Q: What does r2SCAN+U give for Ca2Fe2O5 [Pmn21]?
A: The volume is 12.9 Å^3/atom.
In experiments on Ca2Fe2O5 (Pnma), the volume is 12.40 Å³/atom (diffraction).

Q: What does r²SCAN give for CaTi6O13 [P-1]?
A: The density is 3.90 g/cc, the signed distance to the hull of all other phases (positive above) is 101 meV/atom and the cohesive energy (E_coh) is 6.61 eV per atom.

Task: estimate the r²SCAN result for Ti2ReNi9 [R-3m].
Answer: density 9.83 g/cc, signed distance to the hull of all other phases (positive above) 43 meV/atom, cohesive energy (E_coh) 5.18 eV per atom and DOS at the Fermi level 0.60 per eV per atom

Q: What does r²SCAN give for Li2NbMoO4 [P-6m2]?
A: The density is 5.94 g/cc, the signed distance to the hull of all other phases (positive above) is 151 meV/atom, the cohesive energy (E_coh) is 5.56 eV per atom and the DOS at the Fermi level is 0.18 per eV per atom.

Task: estimate the HSE result for lithium lanthanum orthosilicate (LiLaSiO4) [P2_1/c].
Answer: computed smallest direct band-gap energy E_g,dir 6.76 eV

Task: estimate the GGA-PBE result for HfWC2 [R-3m].
Answer: bulk modulus K 302 GPa

Q: What does r²SCAN give for ReIrGa4 [F222]?
A: The density is 12.67 g/cc, the signed distance to the hull of all other phases (positive above) is 33 meV/atom and the cohesive energy (E_coh) is 4.62 eV per atom.

Task: estimate the r2SCAN+rVV10 result for TaS2Cl2 [C2/m].
Answer: interlayer slip barrier per unit area 4.40 meV Å⁻² and interlayer sliding barrier (at the harder gap if there are two) 4.40 meV Å⁻²

Task: estimate the r2SCANh result for Na2TiO3 [Cmc2_1].
Answer: computed bandgap energy 5.61 eV

Q: What does r²SCAN give for Ni3Be [P4/mmm]?
A: The shear elastic modulus is 109 GPa and the modulus of elasticity in tension is 279 GPa.

Q: What does HSE give for CsCu2Cl3 [Cmcm]?
A: The computed smallest direct band-gap energy E_g,dir is 3.69 eV.
In the lab, CsCu2Cl3 (Cmcm) shows an optical gap of 4.33 eV (film, 90 K, optical absorption).

Q: What does DD-r2SCANH with spin-orbit coupling give for rock-salt RbCl [Fm-3m]?
A: The bandgap difference (lowest direct − fundamental, DD-r2SCANH) is 0.00 eV.